HSE run on BaSiGe [P213] finished: average volume per atom = 26.4 Å³/atom
CHGNet 0.3.0 (machine-learned potential) run on monoclinic NiCuO2 [No. 12] finished: average volume per atom = 11.1 Å³/atom
PET-OMAD-S (machine-learned potential) run on rhombohedral CuV3Ti2 [No. 166] finished: average volume per atom = 13.9 Å³/atom
r²SCAN run on MnBeTe2 [Cm] (remark: not the ground state) finished: average volume per atom = 27.0 Å³/atom
r2SCAN+D3(BJ) run on monoclinic WNbS2Se2 [No. 12] finished: average volume per atom = 20.1 Å³/atom
GGA-PBEsol run on Pt2CuAl [I4/mmm] finished: average volume per atom = 13.6 Å³/atom
r²SCAN run on monoclinic Ni2Hf3Si3Ge [No. 8] finished: average volume per atom = 15.1 Å³/atom
r²SCAN run on chalcopyrite ZnSiP2 finished: average volume per atom = 18.9 Å³/atom
HSE06+D3 run on Hg3P2Cl2 [P-1] finished: average volume per atom = 27.7 Å³/atom
PET-MAD-S 1.6+D3(BJ) (machine-learned potential) run on orthorhombic ordered InP0.25As0.75 [No. 31] finished: average volume per atom = 27.3 Å³/atom
GGA-PBEsol run on monoclinic Ti3Hf2Sc3N8 [No. 12] finished: average volume per atom = 10.5 Å³/atom
HSE run on Hf3PAs [Cmcm] finished: average volume per atom = 19.4 Å³/atom
r²SCAN run on Pt4Ni3PdGe4 [I-42m] finished: average volume per atom = 14.1 Å³/atom
r²SCAN run on monoclinic Al2Y3S6 [No. 12] finished: average volume per atom = 20.4 Å³/atom
PET-OMAD-S (machine-learned potential) run on tetragonal Sc3HfGe4Sb4 [No. 107] finished: average volume per atom = 20.6 Å³/atom
GGA-PBEsol run on Ga3N2P [Cmc21] finished: average volume per atom = 13.8 Å³/atom
rVV10 run on OsOCl2 [Immm] finished: average volume per atom = 18.7 Å³/atom
HSE run on monoclinic ZrSrSbAsO8 [No. 8] finished: average volume per atom = 15.9 Å³/atom
HSEsol run on triclinic Co8P8Te5Se3 [No. 1] finished: average volume per atom = 15.4 Å³/atom
r²SCAN run on Ba2UCoO6 [Fm-3m] finished: average volume per atom = 14.5 Å³/atom
BEEF-vdW run on triclinic AuTe2Cl [No. 1] finished: average volume per atom = 30.7 Å³/atom [observed: AuTe2Cl (Cmcm): volume 26.16 Å³/atom (diffraction)]
GGA-PBEsol run on tetragonal Al2Cu2Ca [No. 129] finished: average volume per atom = 17.6 Å³/atom
r²SCAN run on RaI3Br [P1] finished: average volume per atom = 45.4 Å³/atom
MACE-MPA-0 (machine-learned potential) run on Sn3Ge4C [P3m1] finished: average volume per atom = 24.2 Å³/atom
r²SCAN run on AlZrTe [P4/nmm] finished: average volume per atom = 23.0 Å³/atom
r2SCAN+D3(BJ) run on orthorhombic InGaSe3 [No. 36] finished: average volume per atom = 25.6 Å³/atom
r2SCAN+rVV10 run on triclinic Pb2Ru2YLaSi2 [No. 2] finished: average volume per atom = 21.4 Å³/atom
PET-OMat-S (machine-learned potential) run on monoclinic CoSbO4 [No. 15] finished: average volume per atom = 13.4 Å³/atom
r2SCAN+rVV10 run on IrPdCoNiSi2 [Pmm2] finished: average volume per atom = 12.2 Å³/atom
HSE run on rhombohedral ScPO3 [No. 160] finished: average volume per atom = 14.3 Å³/atom
EAM (force field) run on tetragonal Cu3CoTi4 [No. 107] finished: average volume per atom = 14.7 Å³/atom
r2SCAN+D3(BJ) run on hexagonal Sn3CuAu2 [No. 182] finished: average volume per atom = 21.2 Å³/atom